Calculated properties

| Formula | Space group | Case | Method | Remark | Result | lab value |
|---|---|---|---|---|---|---|
| Mg2SnGeO6 | R3 | on the lattice of Mg2TiGeO6 | GW (G0W0@PBEsol) | - | theoretical direct band gap 5.548 eV | - |
| CaAl2Si2-type BaCd2As2 | - | - | PBEsol | - | a-axis lattice constant 4.512 Å; length of lattice vector c 7.640 Å; volumetric mass density 6.313 g/cm³; mean nearest-neighbour (NN) spacing 2.843 Å | a = 4.492, c = 7.689 Å (powder X-ray diffraction) |
| IrPt2PdSi4 | Pm | +1.5% uniaxial strain along [001] | PBE | - | theoretical energy gap 0.00 eV | - |
| Al2PAs | Cm | at 3 GPa | PBEsol | - | a-axis lattice constant 12.93 Å; b-axis length 3.902 Å; length of lattice vector c 6.750 Å; volumetric mass density 3.168 g/cm³; mean nearest-neighbour (NN) spacing 2.367 Å; smallest first-neighbour distance of arsenic 2.418 Å | - |
| Sn2CGe | R3m | uniaxial strain ε = -1% along [1-100] | PBEsol | - | mean ε_trans 0.277 % | - |
| CaAl2Si2 | P-3m1 | lattice fixed to that of SrAl2Si2 | LDA | - | DOS within ~0.2 eV of EF 0.124 states/eV per atom | - |
| In2AuSn | P3m1 | - | SCAN | - | theoretical energy gap 0.00 eV | - |
| h-boron nitride | - | uniaxial strain ε = +0.8% along [11-20] | non-SCC DFTB+LJ (tight binding) | doubtful | directionally averaged hole effective mass (harmonic mean) 0.963 mₑ | - |
| barium iron tantalate (Ba2FeTaO6) | P4/mmm | antiferromagnetic order between adjacent (110) planes | HSEsol | - | maximum spin magnetic moment on a single atom 4.129 Bohr magnetons | - |
| W2Mo2S3Se5 | Cm | -1% biaxial strain in the (100) plane | r2SCAN+D3(BJ) | - | a-axis lattice constant 26.29 Å; b-axis length 3.218 Å; length of lattice vector c 5.573 Å; volumetric mass density 7.573 g/cm³; mean nearest-neighbour (NN) spacing 2.449 Å; smallest first-neighbour distance of sulfur 2.396 Å | - |
| CsAgF2 | P4/mmm | - | PBE+D3 | without LO-TO splitting | top zone-centre optical mode 268 cm^-1 | - |
| RuBiO3 | Pm-3m | - | r2SCAN | - | DOS within ~0.2 eV of EF 0.579 states/eV per atom; spin polarisation near the Fermi level -74.51 %; maximum spin magnetic moment on a single atom 0.674 Bohr magnetons | - |
| Ni5Zn4Ga | P4/m | - | r2SCAN | - | DOS within ~0.2 eV of EF 0.488 states/eV per atom | - |
| SrGaGeH | P3m1 | biaxially strained by -1% in the (10-10) plane | PBE | - | length of lattice vector c 4.978 Å; volumetric mass density 4.924 g/cm³; mean nearest-neighbour (NN) spacing 2.151 Å; smallest first-neighbour distance of hydrogen 1.798 Å; d_max from H to its first coordination shell 1.798 Å; perpendicular strain ε⊥ along the (10-10) normal 0.466 % | - |
| Ti2Mo2CN3 | Imm2 | - | PBE+D2 | - | DOS within ~0.2 eV of EF 0.358 states/eV per atom | - |
| GeTiO2Se | Pmm2 | - | PBEsol | - | volume 15.5 Å³/atom | - |
| BiFeO2S | P4mm | uniaxial strain ε = +3% along [110] | PBE | - | total magnetic moment per atom 0.00 μB per atom | - |
| Li2TaPO6 | P4/m | - | PBE | - | volumetric mass density 5.503 g/cm³; mean nearest-neighbour (NN) spacing 1.887 Å; a-axis lattice constant 5.023 Å; length of lattice vector c 3.848 Å; P-site bond length averaged over the 6 nearest neighbours 1.758 Å | - |
| PtPdGe2 | P21/m | - | PET-OMat-S (machine-learned potential) | - | modulus of rigidity (Hill average) 46.79 GPa; E_Hill 125.5 GPa | - |
| Ni7Au | P4/mmm | - | EAM (force field) | - | compression modulus 167 GPa | - |
| InNbO2 | R-3m | - | MACE-MPA-0 (machine-learned potential) | - | frequency of the lowest Γ-point optical mode (negative values denote imaginary frequencies) -33.41 cm^-1 | - |
| G-phase Ti6Ni16Ge7 | - | biaxially strained by +2.4% in the (110) plane | PBEsol | - | volume 12.6 Å³/atom | - |
| Hf5CN4 | C2/m | - | PBE | - | volume 11.8 Å³/atom | - |
| SrBaHf2O6 | P4/mmm | -1.5% uniaxial strain along [110] | LDA | - | a-axis lattice constant 4.073 Å; length of lattice vector c 8.195 Å; volumetric mass density 8.284 g/cm³; mean nearest-neighbour (NN) spacing 2.199 Å; smallest first-neighbour distance of strontium 2.849 Å; d_max from Sr to its first coordination shell 2.910 Å | - |
| Sn2PbSi | Pmm2 | on the lattice of Sn2GeSi | PBE | doubtful | DOS within ~0.2 eV of EF 0.058 states/eV per atom | - |
| rock-salt calcium monosulfide | - | biaxially strained by +1.5% in the (001) plane | GW (G0W0@LDA) | - | theoretical direct band gap 5.121 eV | unstrained CaS (NaCl type, Fm-3m): smallest direct gap 5.34 eV (single crystal, 2 K, direct gap at X point) |
| Sr3Si2Sb4 | C2/c | - | PBE0@PBE | - | theoretical energy gap 1.65 eV | - |
| Ag3AsSe3 | R3c | - | r2SCAN+D4 | - | electron effective mass m* 0.40 mₑ | - |
| hexagonal barium vanadium trisulfide | - | - | PBE | - | volumetric mass density 4.227 g/cm³; mean nearest-neighbour (NN) spacing 2.574 Å; a-axis lattice constant 6.722 Å; length of lattice vector c 5.712 Å; V-site bond length averaged over the 6 nearest neighbours 2.377 Å | density 4.28 g/cm³ (hexagonal, X-ray diffraction), a = 6.713, c = 5.615 Å (hexagonal, 300 K, synchrotron powder XRD) |
| CuSnO2 | - | nanosheet, in-plane εxx = εyy = +2.4% | PBEsol | without LO-TO splitting | top zone-centre optical mode 502 cm^-1 | - |
| AuMnC2O6 | R-3 | under 10 GPa pressure | LDA | - | total magnetic moment per atom 0.40 μB per atom | - |
| GeSi3 | P3m1 | +0.8% uniaxial strain along [0001] | MACE-MPA-0 (machine-learned potential) | - | volume 21.3 Å³/atom | - |